{"compound": "Ge2SSe", "space_group": "Pmn2_1", "measured": "Ge2SSe (alloy, Pnma): band gap = 1.28 eV (optical absorption)", "method": "HSE06@PBE", "computed maximum gap around the Fermi energy [eV]": 1.295, "computed HOMO-LUMO energy gap ΔE_HL [eV]": 1.295}
{"compound": "Sb4SeTe5", "space_group": "P1", "system": "neutral Sb-site vacancy (site 2 of 4), supercell size: 30 atoms", "method": "r2SCAN+rVV10", "computed maximum gap around the Fermi energy [eV]": 0.589, "computed HOMO-LUMO energy gap ΔE_HL [eV]": 0.000}
{"compound": "Na2CdSiO4", "space_group": "C2221", "method": "SCAN", "computed maximum gap around the Fermi energy [eV]": 2.912, "computed HOMO-LUMO energy gap ΔE_HL [eV]": 2.912}
{"compound": "2H-MoSe2", "space_group": "P63/mmc", "system": "neutral Mo interstitial, 24-atom cell", "measured": "undoped MoSe2 (P63/mmc): band gap = 1.09 eV (indirect)", "method": "LAK", "computed maximum gap around the Fermi energy [eV]": 0.215, "computed HOMO-LUMO energy gap ΔE_HL [eV]": 0.000}
{"compound": "MgCdS2", "space_group": "I-42d", "method": "r²SCAN", "computed maximum gap around the Fermi energy [eV]": 2.707, "computed HOMO-LUMO energy gap ΔE_HL [eV]": 2.707}
{"compound": "Cd4Mg2S5Te", "space_group": "P3m1", "method": "PBE", "computed maximum gap around the Fermi energy [eV]": 0.356, "computed HOMO-LUMO energy gap ΔE_HL [eV]": 0.356}
{"compound": "Ge4S2SeTe", "space_group": "Pm", "system": "neutral Ge-site vacancy (site 1 of 4), supercell size: 32 atoms", "method": "LDA", "remark": "doubtful: the moment doesn't fit the electron count, so bands are partly filled on this k-mesh", "computed maximum gap around the Fermi energy [eV]": 0.700, "computed HOMO-LUMO energy gap ΔE_HL [eV]": 0.000}
{"compound": "MgO2Zn", "space_group": "P3m1", "system": "Ga-on-Zn substitution (site 2 of 2), 12.5% Ga substitution", "measured": "Mg0.5Zn0.5O (alloy): band gap = 4.5 eV (film, metastable solid solution)", "method": "AM05", "computed maximum gap around the Fermi energy [eV]": 1.408, "computed HOMO-LUMO energy gap ΔE_HL [eV]": 0.000}
{"compound": "CdLi2P2Zn", "space_group": "P-4m2", "system": "Sn-on-P substitution, 25% Sn substitution", "method": "PBE", "computed maximum gap around the Fermi energy [eV]": 0.321, "computed HOMO-LUMO energy gap ΔE_HL [eV]": 0.000}
{"compound": "Al2As2Ga2PSb", "space_group": "Fmm2", "system": "neutral Ga-site vacancy, supercell size: 32 atoms", "method": "r²SCAN", "remark": "doubtful: the moment doesn't fit the electron count, so bands are partly filled on this k-mesh", "computed maximum gap around the Fermi energy [eV]": 0.864, "computed HOMO-LUMO energy gap ΔE_HL [eV]": 0.000}
{"compound": "Cd5MgS3Se3", "space_group": "P3m1", "system": "neutral Cd-site vacancy (site 5 of 5), supercell size: 36 atoms", "method": "r²SCAN", "remark": "doubtful: the moment doesn't fit the electron count, so bands are partly filled on this k-mesh", "computed maximum gap around the Fermi energy [eV]": 1.280, "computed HOMO-LUMO energy gap ΔE_HL [eV]": 0.000}
{"compound": "alpha-H2LiN", "system": "C-on-N substitution, 25% C substitution", "method": "LDA", "remark": "doubtful", "computed maximum gap around the Fermi energy [eV]": 1.753}
{"compound": "AlIn2N5Sc2", "space_group": "R3m", "method": "HSE06+D3(BJ)-ATM", "computed maximum gap around the Fermi energy [eV]": 3.027, "computed HOMO-LUMO energy gap ΔE_HL [eV]": 3.027}
{"compound": "Al4Se3S", "space_group": "Cm", "method": "LAK", "computed maximum gap around the Fermi energy [eV]": 1.871, "computed HOMO-LUMO energy gap ΔE_HL [eV]": 1.871}
{"compound": "InP2S7Tl", "space_group": "C2", "method": "HSE06@PBE", "computed maximum gap around the Fermi energy [eV]": 2.786, "computed HOMO-LUMO energy gap ΔE_HL [eV]": 2.786}
{"compound": "AsB2Sb", "space_group": "R3m", "system": "neutral Sb-site vacancy, supercell size: 28 atoms", "method": "HSE06+D3(BJ)", "computed maximum gap around the Fermi energy [eV]": 0.705, "computed HOMO-LUMO energy gap ΔE_HL [eV]": 0.500, "cell spin magnetic moment [Bohr magnetons]": 1, "maximum local spin moment [Bohr magnetons]": 0.347}
{"compound": "Ga3Al2Sb5", "space_group": "I-4m2", "measured": "Al0.4Ga0.6Sb (alloy, F-43m): band gap = 1.16 eV (300 K, cast ingot, p-type 8.6e17 to 2.8e18 cm-3, optical)", "method": "PBE", "computed maximum gap around the Fermi energy [eV]": 0.234, "computed HOMO-LUMO energy gap ΔE_HL [eV]": 0.234}
{"compound": "HfSnO4", "space_group": "Cm", "system": "neutral O vacancy (site 2 of 8), 36-atom cell", "method": "r²SCAN", "computed maximum gap around the Fermi energy [eV]": 2.924, "computed HOMO-LUMO energy gap ΔE_HL [eV]": 0.431}
{"compound": "Pd3P2S8", "space_group": "P-3m1", "system": "In substituting for Pd, 11.1% In", "measured": "undoped Pd3P2S8 (trigonal, P-3m1): optical gap = 2.2 eV (approximate)", "method": "vdW-DF-C09", "computed maximum gap around the Fermi energy [eV]": 0.906, "computed HOMO-LUMO energy gap ΔE_HL [eV]": 0.032}
{"compound": "AlPO4 (aluminum orthophosphate)", "space_group": "I-4", "system": "neutral P-site vacancy, biaxial ε_∥ = -1.5% on (001), 48 atoms/cell", "measured": "undoped AlPO4 (phase not stated): optical gap = 8.1 eV", "method": "r²SCAN", "computed maximum gap around the Fermi energy [eV]": 3.073, "computed HOMO-LUMO energy gap ΔE_HL [eV]": 1.836}
{"compound": "MgS2Se2Zn3", "space_group": "P3m1", "system": "Cu-on-Zn substitution (next to 4 Se), sublattice concentration 1/12", "method": "WC", "remark": "doubtful: the moment doesn't fit the electron count, so bands are partly filled on this k-mesh", "computed maximum gap around the Fermi energy [eV]": 1.330, "computed HOMO-LUMO energy gap ΔE_HL [eV]": 0.000}
{"compound": "SiO2 (silicon(IV) oxide)", "space_group": "P6_322", "system": "neutral Si-site vacancy, supercell size: 36 atoms", "measured": "undoped SiO2 (quartz, P3121): band gap = 9.0 eV (approximate)", "method": "HSE06@PBE", "computed maximum gap around the Fermi energy [eV]": 4.369, "computed HOMO-LUMO energy gap ΔE_HL [eV]": 0.899, "cell spin magnetic moment [Bohr magnetons]": 4, "maximum local spin moment [Bohr magnetons]": 0.556}
{"compound": "Cl3IK4", "space_group": "Pm-3m", "system": "neutral K-site vacancy (next to 6 Cl), supercell size: 32 atoms", "method": "PBEsol", "computed maximum gap around the Fermi energy [eV]": 4.774, "computed HOMO-LUMO energy gap ΔE_HL [eV]": 0.000}
{"compound": "HfTiO4 (hafnium titanate)", "space_group": "P2/c", "system": "Bi-on-Ti substitution, 16.7% Bi substitution", "measured": "HfTiO4 (orthorhombic, Pbcn): optical gap = 3.42 eV (film, as deposited, indirect allowed transition, XPS Hf:Ti 0.48:0.52, optical absorption)", "method": "r²SCAN", "computed maximum gap around the Fermi energy [eV]": 1.484, "computed HOMO-LUMO energy gap ΔE_HL [eV]": 0.377}